PBEsol gives SrLaZn₂Sb₂ (P-3m1) (in the SrLaCu₂Sb₂ lattice) a resistivity from phonons at 300 K (in the basal plane) of 57.77 μΩ cm, a resistivity from phonons at 300 K (along c) of 65.52 μΩ cm, an electron-phonon coupling constant λ of 0.545 and an electrons' mean free path at 300 K of 3.657 nm.
PBEsol predicts that Ta₂MoLi (P4/mmm) (in the Ta₂MoZn lattice) has a resistivity from phonons at 300 K (in the basal plane) of 22.36 μΩ cm, a resistivity from phonons at 300 K (along c) of 27.95 μΩ cm, an electron-phonon coupling constant λ of 0.719 and an electrons' mean free path at 300 K of 4.405 nm.
r2SCAN predicts that PtPd (P6₃/mmc) has a resistivity from phonons at 300 K (in the basal plane) of 14.03 μΩ cm, a resistivity from phonons at 300 K (along c) of 27.87 μΩ cm, an electron-phonon coupling constant λ of 0.550 and an electrons' mean free path at 300 K of 3.894 nm.
r2SCAN gives ZrCuAg (P4/nmm) a resistivity from phonons at 300 K (in the basal plane) of 28.42 μΩ cm, a resistivity from phonons at 300 K (along c) of 30.09 μΩ cm, an electron-phonon coupling constant λ of 0.410 and an electrons' mean free path at 300 K of 5.879 nm.
r2SCAN predicts that BaAl₂AgGe (I4mm) has a resistivity from phonons at 300 K (in the basal plane) of 16.00 μΩ cm, a resistivity from phonons at 300 K (along c) of 187.6 μΩ cm, an electron-phonon coupling constant λ of 0.300 and an electrons' mean free path at 300 K of 11.79 nm.
PBEsol predicts that Mo6Ge2P (P-62m) (on the lattice of V6Ge2P) has a resistivity from phonons at 300 K (in the basal plane) of 118.2 μΩ cm, a resistivity from phonons at 300 K (along c) of 32.99 μΩ cm, an electron-phonon coupling constant λ of 0.792 and an electrons' mean free path at 300 K of 2.314 nm.
PBEsol gives LaGeAl (P-6m2) (remark: doubtful) a resistivity from phonons at 300 K (in the basal plane) of 43.37 μΩ cm, a resistivity from phonons at 300 K (along c) of 64.93 μΩ cm, an electron-phonon coupling constant λ of 0.227 and an electrons' mean free path at 300 K of 15.63 nm. In the lab, LaGeAl (body-centred tetragonal, LaPtSi type, I41md) shows a resistivity of 68 μΩ cm (single crystal, 300 K).
r2SCAN gives MgY₂Ag (P4mm) (remark: doubtful) a resistivity from phonons at 300 K (in the basal plane) of 133.8 μΩ cm, a resistivity from phonons at 300 K (along c) of 223.9 μΩ cm, an electron-phonon coupling constant λ of 1.774 and an electrons' mean free path at 300 K of 1.077 nm.
r2SCAN predicts that Ta₄GeSi (I422) (in the Hf₄GeSi lattice) has a resistivity from phonons at 300 K (in the basal plane) of 97.48 μΩ cm, a resistivity from phonons at 300 K (along c) of 46.83 μΩ cm, an electron-phonon coupling constant λ of 0.708 and an electrons' mean free path at 300 K of 2.733 nm.
r2SCAN gives Nb₂Al₃ (P4/m) a resistivity from phonons at 300 K (in the basal plane) of 30.22 μΩ cm, a resistivity from phonons at 300 K (along c) of 24.35 μΩ cm, an electron-phonon coupling constant λ of 0.440 and an electrons' mean free path at 300 K of 5.534 nm.
PBEsol predicts that La2Sc2Sn2N (I4/mmm) (on the lattice of La2Sc2Ge2N) has a resistivity from phonons at 300 K (in the basal plane) of 78.54 μΩ cm, a resistivity from phonons at 300 K (along c) of 68.77 μΩ cm, an electron-phonon coupling constant λ of 0.277 and an electrons' mean free path at 300 K of 3.459 nm.
r2SCAN predicts that SrAgZnSi₂ (I-4m2) has a resistivity from phonons at 300 K (in the basal plane) of 13.07 μΩ cm, a resistivity from phonons at 300 K (along c) of 15.28 μΩ cm, an electron-phonon coupling constant λ of 0.290 and an electrons' mean free path at 300 K of 15.05 nm.